First-principles data

Al2GaN3 (I4/mmm, tetragonal)
functional: PBEsol0
calculated smallest direct gap: 5.646 eV
observed: Al2GaN3 (alloy, P63mc): band gap = 4.87 eV (film, optical transmittance and reflectance)

TaS4 (P4/mcc, tetragonal)
functional: r²SCAN
D_calc: 5.469 g cm⁻³
⟨d_NN⟩: 2.248 Å
cell length a: 5.529 Å
c: 6.142 Å
avg. NN distance at the S site (5 neighbors): 2.618 Å

BaSrTi2O6 (Fm-3m, cubic), (111) biaxial strain, ε = +1.5%
functional: PBEsol
cell length a: 7.941 Å
D_calc: 5.528 g cm⁻³
⟨d_NN⟩: 2.145 Å
shortest Sr nearest-neighbour distance: 2.786 Å
first-shell Sr bond distance (max.): 2.830 Å
(111) out-of-plane strain: -0.863 %

VNbTe5 (Amm2)
functional: PBE
magnetic moment: 0.29 μB per atom

Mn3FeNi12 (P4/mmm, tetragonal), +4.5% biaxial strain in (001), no Poisson relaxation
functional: SevenNet-l3i5 (machine-learned potential)
total energy per atom referenced to zero strain: 53.13 meV per atom
average in-plane normal stress (+ tensile, − compressive): 15.81 GPa

Sn2SeS3 (R-3m, rhombohedral)
functional: HSE06@PBE
calculated bandgap energy: 1.52 eV

Nb (Im-3m), -1% biaxial strain in the (001) plane
functional: GFN1-xTB (tight binding)
atomic volume: 18.9 Å^3/atom
observed: unstrained Nb (Im-3m): volume = 18.56 Å³/atom (diffraction)

In3AsSb2 (P3m1)
functional: PBEsol
remark: doubtful
isotropic shear modulus μ (Hill approximation): 21.43 GPa
polycrystalline Young's modulus (Hill): 55.61 GPa
second-order elastic constant C11: 76.86 GPa
second-order elastic constant C12: 33.51 GPa
second-order elastic constant C13: 25.06 GPa
second-order elastic constant C33: 91.04 GPa

CePtIn (P-62m, hexagonal), (0001) biaxial strain, ε = +1%
functional: PET-OMat-S (machine-learned potential)
total energy per atom referenced to zero strain: 1.294 meV per atom
average in-plane normal stress (+ tensile, − compressive): 0.918 GPa

Mg4ZnO5 (Immm), on the lattice of Mg4CdO5
functional: PBE+D3
electron effective mass m*: 0.30 m_0

NdB6 (Pm-3m, cubic), at 2.5 gigapascals
functional: MACE-MPA-0 (machine-learned potential)
atomic volume: 10.1 Å^3/atom
observed: NdB6 (Pm-3m) at ambient pressure: volume = 10.05 Å³/atom (diffraction)

KInTi2O6 (I-42m, tetragonal), at 4 gigapascals
functional: PBE
harmonic average of the effective mass of holes over crystal directions: 1.288 m_0